First-principles data

In4NP3 [Amm2, #38] was studied in GFN1-xTB (tight binding), where its volume per atom equals 24 Å³ per atom.
Within PBEsol+D3(BJ), SrBiO3 [R-3, #148] is found to have a volume per atom of 16 Å³ per atom. As measured, SrBiO3 (P21/c) has a volume of 15.38 Å³/atom (diffraction).
Mg2Ge2PSb3 [C2, #5] was studied in r²SCAN+D3(BJ), where its volume per atom equals 28 Å³ per atom.
K4OI2 [I4/mmm, #139] was studied in AM05, where its volume per atom equals 36 Å³ per atom.
AlPbP [P3m1, #156] was studied in PET-OMat-S (machine-learned potential), where its volume per atom equals 26 Å³ per atom.
In3GaPSb3 [R3m, #160] (under 1 GPa) was studied in PET-OMat-S (machine-learned potential), where its volume per atom equals 32 Å³ per atom.
Within WC, LiLaSe2 [P-3m1, #164] is found to have a volume per atom of 26 Å³ per atom.
Within PET-OMat-S+D3(BJ) (machine-learned potential), VBiO5 [C2/c, #15] (biaxial ε∥ = +0.75%, (001) plane) is found to have a volume per atom of 16 Å³ per atom.
Within r2SCAN, Ba2Te2SeS [P1, #1] (biaxial ε∥ = +2.4%, (001) plane) is found to have a volume per atom of 38 Å³ per atom.
Ga2PSb [C2/m, #12] was studied in BEEF-vdW, where its volume per atom equals 21 Å³ per atom.
Mg3ZnSn2O8 [R-3m, #166] was studied in r2SCAN, where its volume per atom equals 11 Å³ per atom.
Within PBEsol+SOC, Ga3AlP4 [P-43m, #215] is found to have a volume per atom of 20 Å³ per atom.
Within PBEsol, Cs2RbIrH6 [Fm-3m, #225] is found to have a volume per atom of 17 Å³ per atom.
Be2ZnHgS4 [P-42m, #111] was studied in HSE06, where its volume per atom equals 18 Å³ per atom.
Sr3PdAs4 [Immm, #71] (biaxial ε∥ = +2.4%, (001) plane) was studied in LDA, where its volume per atom equals 27 Å³ per atom.
Within PET-MAD-S 1.6 (machine-learned potential), Zn6Ag2B [Fm-3m] is found to have a volume per atom of 14 Å³ per atom.